Computed values

Ba6PtSnO2 (P4/mmm); HSE06; calculated band gap Eg: 0.0 eV
WMoO6 (Imma), under 2 GPa; PBEsol (remark: doubtful: the gap is so narrow that the bands may be crossed or inverted); calculated band gap Eg: 0.1 eV
β-quartz SiO2; WC; calculated band gap Eg: 5.7 eV; vs lab value: SiO2 (quartz, P3121): band gap 9.0 eV (approximate)
KZnP (P63/mmc), +2% biaxial strain in (0001), no Poisson relaxation; HSE06@PBE; calculated band gap Eg: 1.5 eV
In3Cu5O4 (C2), biaxial ε∥ = -1%, (001) plane; PBEsol; calculated band gap Eg: 0.0 eV
HfS2, isolated sheet, +2% uniaxial strain along the shortest lattice vector; HSEsol; calculated band gap Eg: 2.1 eV
PbS (P63/mmc); PBEsol (remark: doubtful); calculated band gap Eg: 0.0 eV; vs lab value: PbS (Fm-3m): band gap 0.42 eV (300 K)
Pb3ZrTi2O9 (Pmm2); HSE06; calculated band gap Eg: 3.4 eV
PVO4 (Cmmm), biaxial ε∥ = +2.4%, (001) plane; r²SCAN; calculated band gap Eg: 0.5 eV
MgCl2 (P42/mnm), biaxial ε∥ = -1%, (001) plane; GW (G0W0@LDA); calculated band gap Eg: 7.1 eV; vs lab value: unstrained MgCl2 (R-3m): band gap 9.2 eV
cubic perovskite SnHfO3; PBE+U; calculated band gap Eg: 1.8 eV
Pd (Fm-3m), under 1.5 GPa; revPBE; calculated band gap Eg: 0.0 eV; vs lab value: Pd (Fm-3m) at ambient pressure: band gap 0 eV (a metal, no gap)
rock-salt KCl (Fm-3m); SCAN; calculated band gap Eg: 5.8 eV; vs lab value: band gap 8.7 eV
MgCd2ZnS4 (P3m1), biaxial ε∥ = +1.5%, (0001) plane; GW (G0W0@PBE); calculated band gap Eg: 2.6 eV
In2AlGaO6 (R3); LDA; calculated band gap Eg: 2.0 eV
YInSc2O6 (R32); PBEsol; calculated band gap Eg: 2.2 eV
Zn2STe (P3m1); GW (G0W0@PBE); calculated band gap Eg: 1.1 eV; vs lab value: ZnS0.5Te0.5 (alloy): band gap 2.36 eV
CrB-type SrSi; LDA; calculated band gap Eg: 0.0 eV
MoPdSi (F-43m); r²SCAN; calculated band gap Eg: 0.0 eV
AlBN2 (P3m1); PBEsol; calculated band gap Eg: 3.8 eV
Ti10CuSn6 (P-31m), [1-100], [11-20] shear strain component = +3%; PBEsol; calculated band gap Eg: 0.0 eV
YGaSc2Al2N6 (C2), under 2 GPa; GLLB-SC; calculated band gap Eg: 2.9 eV
BaSnHf2O6 (Pmm2), -0.8% biaxial strain in the (001) plane; r²SCAN; calculated band gap Eg: 3.7 eV
GeBi3SbS7 (P3m1), biaxial ε∥ = -2%, (0001) plane; LDA; calculated band gap Eg: 0.2 eV
CaMnTe2 (C2/m), -2.25% axial strain in the [010] direction; HSE03; calculated band gap Eg: 1.7 eV
Hf3S4Se2 (P3m1); HSE06@PBE; calculated band gap Eg: 1.3 eV
GeSi2O6 (C2), -1.2% uniaxial strain along [100]; PBE; calculated band gap Eg: 4.6 eV
ScNbO4 (P-4m2), under 16 GPa; HSE06; calculated band gap Eg: 3.3 eV; vs lab value: ScNbO4 (monoclinic wolframite-type, P2/c) at ambient pressure: band gap 4.8 eV (powder, UV-vis diffuse reflectance)
2H-SnS2, -2% axial strain in the [11-20] direction; GW (G0W0@PBE); calculated band gap Eg: 2.0 eV; vs lab value: unstrained SnS2 (hexagonal, P-3m1): band gap 2.3 eV
trigonal Te (P3121), at 4.5 GPa; LDA (VWN); calculated band gap Eg: 0.0 eV; vs lab value: Te (P3121) at ambient pressure: band gap 0.32 eV (298 K)
In2SeS, isolated sheet; PBE0@PBE; calculated band gap Eg: 2.9 eV
MoRuSe2Te2 (P2/m); LDA; calculated band gap Eg: 0.0 eV